First-principles data

Calculations on Li2MgMn3O8 in R-3m (-1.2% uniaxial strain along [0001]) with r2SCAN yield a net magnetic moment μ of 0.64 Bohr magnetons per atom. Experimentally, Li2MgMn3O8 (P4332) has a net moment of 0.643 μB/atom (roughly, at 1.8 K, by magnetisation measurements, on a polycrystal).
Calculations on MnFeAs in P-62m with PBE yield a net magnetic moment μ of 1.48 Bohr magnetons per atom.
Calculations on Co2SiGe in P4/mmm (-1% uniaxial strain along [110]) with PBEsol yield a net magnetic moment μ of 0.28 Bohr magnetons per atom.
Calculations on TiVO<sub>4</sub> in Pmc2<sub>1</sub>, No. 26 (ε<sub>biax</sub> = +2% in the (001) plane) with r2SCAN yield a net magnetic moment μ of 0.17 Bohr magnetons per atom.
Calculations on CoPdF<sub>4</sub> in Cmmm, No. 65 with PBEsol+U (remark: doubtful: the run may have ended in a false, metastable or unconverged electronic or spin state) yield a net magnetic moment μ of 0.53 Bohr magnetons per atom.
Calculations on LiMoP2O8 in P21/c with LDA yield a net magnetic moment μ of 0.08 Bohr magnetons per atom.
Calculations on BiMn<sub>2</sub>ScO<sub>6</sub> in R3, No. 146 ((0001) biaxial strain, ε<sub>∥</sub> = -2.4%, ε<sub>⊥</sub> = 0) with LDA yield a net magnetic moment μ of 0.80 Bohr magnetons per atom.
Calculations on a nanosheet of CrNbS<sub>4</sub> (constrained to the CrNbSe<sub>4</sub> lattice) with LDA yield a net magnetic moment μ of 0.44 Bohr magnetons per atom.